{"compound": "TiAl4C4", "space_group": "P-3m1", "method": "DFT-r2SCAN", "mean atomic volume [A^3/atom]": 11.1}
{"compound": "In12Ga11Si2P23", "space_group": "Pm", "method": "DFT-r2SCAN", "mean atomic volume [A^3/atom]": 22.9}
{"compound": "rock-salt CsF", "space_group": "Fm-3m", "expt.": "volume 27.11 Å³/atom (diffraction)", "method": "r2SCAN+rVV10", "mean atomic volume [A^3/atom]": 26.4}
{"compound": "Fe2Pt", "space_group": "P4/mmm", "method": "DFT-r2SCAN", "mean atomic volume [A^3/atom]": 13.4}
{"compound": "α-BaZn2As2", "space_group": "Pnma", "expt.": "volume 23.19 Å³/atom (diffraction)", "method": "DFT-r2SCAN", "mean atomic volume [A^3/atom]": 23.3}
{"compound": "Bi6Mo2O15", "space_group": "P1", "method": "r2SCAN+rVV10", "mean atomic volume [A^3/atom]": 15.2}
{"compound": "GdBiV5O14(PO4)", "space_group": "P1", "method": "DFT-r2SCAN", "mean atomic volume [A^3/atom]": 14.3}
{"compound": "GaAl(BO3)2", "space_group": "Cc", "method": "DFT-r2SCAN", "mean atomic volume [A^3/atom]": 10.8}
{"compound": "Be3ZnGa4As4Te4", "space_group": "P2221", "method": "DFT-r2SCAN", "mean atomic volume [A^3/atom]": 23.4}
{"compound": "SmTa26C27", "space_group": "P-3m1", "method": "DFT-r2SCAN", "mean atomic volume [A^3/atom]": 11.3}
{"compound": "YB3O6", "space_group": "Ibam", "method": "DFT-r2SCAN", "mean atomic volume [A^3/atom]": 9.8}
{"compound": "Ti8C3N4", "space_group": "P4_332", "method": "DFT-r2SCAN", "mean atomic volume [A^3/atom]": 10.4}
{"compound": "Li4BaZn", "space_group": "Pmmm", "method": "DFT-r2SCAN", "mean atomic volume [A^3/atom]": 25.9}
{"compound": "MgIn7V7O28(SO4)", "space_group": "P1", "method": "r2SCANh", "mean atomic volume [A^3/atom]": 13.2}
{"compound": "Al6As4S3", "space_group": "Cmc2_1", "method": "r2SCAN+rVV10", "mean atomic volume [A^3/atom]": 22.8}
{"compound": "Ni7PtGa16S32", "space_group": "Cm", "method": "r2SCAN+rVV10", "mean atomic volume [A^3/atom]": 19.4}